{"formula": "MgZnHf2O6", "sg": "R3", "xc": "GGA-PBE", "longitudinal speed of sound in a polycrystal [km/s]": 6.072, "transverse speed of sound in a polycrystal [km/s]": 3.303, "elastic Debye temperature [K]": 481.7}
{"formula": "fcc Ti", "xc": "PET-OMat-S (machine-learned potential)", "longitudinal speed of sound in a polycrystal [km/s]": 5.337, "transverse speed of sound in a polycrystal [km/s]": 2.728, "elastic Debye temperature [K]": 352.2, "expt.": "Ti (P63/mmc): longitudinal speed of sound 6070 m/s (298 K), transverse speed of sound 3125 m/s (298 K); Ti (hcp, P63/mmc): Debye temperature 430 K"}
{"formula": "zinc blende AlP", "sg": "F-43m", "xc": "GGA-PBEsol", "longitudinal speed of sound in a polycrystal [km/s]": 7.933, "transverse speed of sound in a polycrystal [km/s]": 4.406, "elastic Debye temperature [K]": 533.6, "expt.": "Debye temperature 687 K (300 K)"}
{"formula": "Al4Ga4N2As5P", "sg": "Cm", "xc": "MACE-MPA-0 (machine-learned potential)", "longitudinal speed of sound in a polycrystal [km/s]": 5.261, "transverse speed of sound in a polycrystal [km/s]": 2.780, "elastic Debye temperature [K]": 344.0}
{"formula": "rock salt LiBr", "sg": "Fm-3m", "xc": "PET-MAD-S 1.6 (machine-learned potential)", "longitudinal speed of sound in a polycrystal [km/s]": 3.861, "transverse speed of sound in a polycrystal [km/s]": 2.301, "elastic Debye temperature [K]": 277.3, "expt.": "longitudinal speed of sound 3.621 km/s (isotropic speed), transverse speed of sound 2.059 km/s (rock salt, 300 K, Hill average of single-crystal elastic constants, ultrasonic pulse), Debye temperature 246.8 K (NaCl structure, from elastic constants)"}
{"formula": "pyrite-type SnO2", "xc": "LDA", "longitudinal speed of sound in a polycrystal [km/s]": 6.914, "transverse speed of sound in a polycrystal [km/s]": 3.888, "elastic Debye temperature [K]": 583.2, "expt.": "SnO2 (P42/mnm): Debye temperature 570 K; SnO2 (cassiterite, P42/mnm): longitudinal speed of sound 6.95 km/s, transverse speed of sound 3.4 km/s (mean value for mineral)"}
{"formula": "GeSn3Si2N8", "sg": "Pm", "xc": "PET-OMat-S (machine-learned potential)", "longitudinal speed of sound in a polycrystal [km/s]": 6.549, "transverse speed of sound in a polycrystal [km/s]": 3.229, "elastic Debye temperature [K]": 447.2}
{"formula": "Al6AsP2Sb3", "sg": "Cm", "xc": "PET-OMat-S (machine-learned potential)", "longitudinal speed of sound in a polycrystal [km/s]": 5.322, "transverse speed of sound in a polycrystal [km/s]": 2.992, "elastic Debye temperature [K]": 335.6}
{"formula": "Li3AlGa2O6", "sg": "C2/m", "xc": "GGA-PBEsol", "longitudinal speed of sound in a polycrystal [km/s]": 7.493, "transverse speed of sound in a polycrystal [km/s]": 4.401, "elastic Debye temperature [K]": 709.0}
{"formula": "SnGe2Si9", "sg": "Cm", "xc": "GFN1-xTB (tight binding)", "longitudinal speed of sound in a polycrystal [km/s]": 6.639, "transverse speed of sound in a polycrystal [km/s]": 3.658, "elastic Debye temperature [K]": 427.0}
{"formula": "cubic perovskite SnBaO3", "xc": "r²SCAN+D3(BJ)", "longitudinal speed of sound in a polycrystal [km/s]": 6.554, "transverse speed of sound in a polycrystal [km/s]": 3.841, "elastic Debye temperature [K]": 526.3, "expt.": "longitudinal speed of sound 6150 m/s (cubic perovskite), transverse speed of sound 3333 m/s (cubic, single crystal, 298 K, flux-grown), Debye temperature 522 K (ceramic, from elastic constants, 95% dense, ultrasonic pulse-echo)"}
{"formula": "Ga2AlAs2Sb", "sg": "Imm2", "xc": "GGA-PBEsol", "longitudinal speed of sound in a polycrystal [km/s]": 4.779, "transverse speed of sound in a polycrystal [km/s]": 2.735, "elastic Debye temperature [K]": 310.4}
{"formula": "TiNiSi", "sg": "F-43m", "xc": "MACE-MPA-0 (machine-learned potential)", "longitudinal speed of sound in a polycrystal [km/s]": 6.767, "transverse speed of sound in a polycrystal [km/s]": 3.702, "elastic Debye temperature [K]": 504.7}
{"formula": "Si", "xc": "r²SCAN", "longitudinal speed of sound in a polycrystal [km/s]": 9.016, "transverse speed of sound in a polycrystal [km/s]": 5.439, "elastic Debye temperature [K]": 657.2, "expt.": "longitudinal speed of sound 8433 m/s (diamond structure), transverse speed of sound 5.4 km/s, Debye temperature 625 K (approximate value)"}
{"formula": "antiperovskite PbCa3O", "xc": "r²SCAN", "longitudinal speed of sound in a polycrystal [km/s]": 4.989, "transverse speed of sound in a polycrystal [km/s]": 3.156, "elastic Debye temperature [K]": 364.2}
{"formula": "Al4As3P", "sg": "P-43m", "xc": "MACE-MPA-0+D3(BJ) (machine-learned potential)", "longitudinal speed of sound in a polycrystal [km/s]": 6.463, "transverse speed of sound in a polycrystal [km/s]": 3.306, "elastic Debye temperature [K]": 393.2}
{"formula": "GaAl5PN5", "sg": "Cm", "xc": "SevenNet-l3i5 (machine-learned potential)", "longitudinal speed of sound in a polycrystal [km/s]": 8.623, "transverse speed of sound in a polycrystal [km/s]": 4.656, "elastic Debye temperature [K]": 675.1}
{"formula": "ordered Zn0.5Cd0.5SnO3", "sg": "R3", "xc": "AM05", "longitudinal speed of sound in a polycrystal [km/s]": 5.378, "transverse speed of sound in a polycrystal [km/s]": 2.554, "elastic Debye temperature [K]": 370.1}
{"formula": "elpasolite K2LiAlF6", "sg": "Fm-3m", "xc": "SevenNet-0 (machine-learned potential)", "longitudinal speed of sound in a polycrystal [km/s]": 5.315, "transverse speed of sound in a polycrystal [km/s]": 2.929, "elastic Debye temperature [K]": 416.6}
{"formula": "Si7C", "sg": "P-43m", "xc": "GGA-PBEsol", "longitudinal speed of sound in a polycrystal [km/s]": 8.992, "transverse speed of sound in a polycrystal [km/s]": 5.268, "elastic Debye temperature [K]": 673.1}
{"formula": "InSb", "xc": "PET-OMat-S (machine-learned potential)", "longitudinal speed of sound in a polycrystal [km/s]": 3.321, "transverse speed of sound in a polycrystal [km/s]": 1.745, "elastic Debye temperature [K]": 175.2, "expt.": "longitudinal speed of sound 3.66 km/s (298 K), transverse speed of sound 1.91 km/s (293 K), Debye temperature 202 K"}
{"formula": "AlIn2PAs2", "sg": "Imm2", "xc": "GGA-PBEsol", "longitudinal speed of sound in a polycrystal [km/s]": 4.745, "transverse speed of sound in a polycrystal [km/s]": 2.595, "elastic Debye temperature [K]": 293.4}
{"formula": "zinc blende ZnS", "xc": "PET-OMAD-S+D3(BJ) (machine-learned potential)", "longitudinal speed of sound in a polycrystal [km/s]": 5.382, "transverse speed of sound in a polycrystal [km/s]": 2.762, "elastic Debye temperature [K]": 347.1, "expt.": "longitudinal speed of sound 5.51 km/s (β), transverse speed of sound 2.56 km/s (sphalerite), Debye temperature 315 K (cubic, 300 K)"}
{"formula": "Ga3In2AsN4", "sg": "P1", "xc": "GGA-PBEsol", "longitudinal speed of sound in a polycrystal [km/s]": 5.832, "transverse speed of sound in a polycrystal [km/s]": 3.160, "elastic Debye temperature [K]": 428.2}
{"formula": "AlGa2AsNP", "sg": "C222_1", "xc": "PET-OMAD-S (machine-learned potential)", "longitudinal speed of sound in a polycrystal [km/s]": 6.154, "transverse speed of sound in a polycrystal [km/s]": 3.549, "elastic Debye temperature [K]": 455.6}
{"formula": "Th3Na", "sg": "Pm-3m", "xc": "PET-OMat-S (machine-learned potential)", "longitudinal speed of sound in a polycrystal [km/s]": 2.816, "transverse speed of sound in a polycrystal [km/s]": 1.543, "elastic Debye temperature [K]": 161.2}
{"formula": "Rb5CsO6", "sg": "Imm2", "xc": "PBE+D3(BJ)", "longitudinal speed of sound in a polycrystal [km/s]": 3.153, "transverse speed of sound in a polycrystal [km/s]": 1.555, "elastic Debye temperature [K]": 182.8}
{"formula": "Nb", "xc": "GGA-PBE", "longitudinal speed of sound in a polycrystal [km/s]": 4.971, "transverse speed of sound in a polycrystal [km/s]": 1.831, "elastic Debye temperature [K]": 234.7, "expt.": "longitudinal speed of sound 5100 m/s (bcc, 293 K), transverse speed of sound 2100 m/s (bcc), Debye temperature 277 K (calorimetric, low-temperature specific heat)"}
{"formula": "Ga4As2BrCl", "sg": "Pm", "xc": "GGA-PBEsol", "longitudinal speed of sound in a polycrystal [km/s]": 3.122, "transverse speed of sound in a polycrystal [km/s]": 1.525, "elastic Debye temperature [K]": 169.9}
{"formula": "ordered Si0.5Sn0.5", "sg": "F-43m", "xc": "GFN1-xTB (tight binding)", "longitudinal speed of sound in a polycrystal [km/s]": 4.626, "transverse speed of sound in a polycrystal [km/s]": 2.304, "elastic Debye temperature [K]": 255.1}
{"formula": "YInGa2Al2N6", "sg": "P1", "xc": "GGA-PBEsol", "longitudinal speed of sound in a polycrystal [km/s]": 7.138, "transverse speed of sound in a polycrystal [km/s]": 3.797, "elastic Debye temperature [K]": 544.4}
{"formula": "rock salt ZnO", "sg": "Fm-3m", "xc": "GGA-PBE", "longitudinal speed of sound in a polycrystal [km/s]": 6.089, "transverse speed of sound in a polycrystal [km/s]": 3.029, "elastic Debye temperature [K]": 467.4, "expt.": "ZnO (P63mc): transverse speed of sound 2.73 km/s (303 K); ZnO (hexagonal, point group 6mm, P63mc): longitudinal speed of sound 6400 m/s, or 6.4 km/s (single crystal, extensional mode); ZnO (wurtzite, P63mc): Debye temperature 416 K (extrapolated to 0 K)"}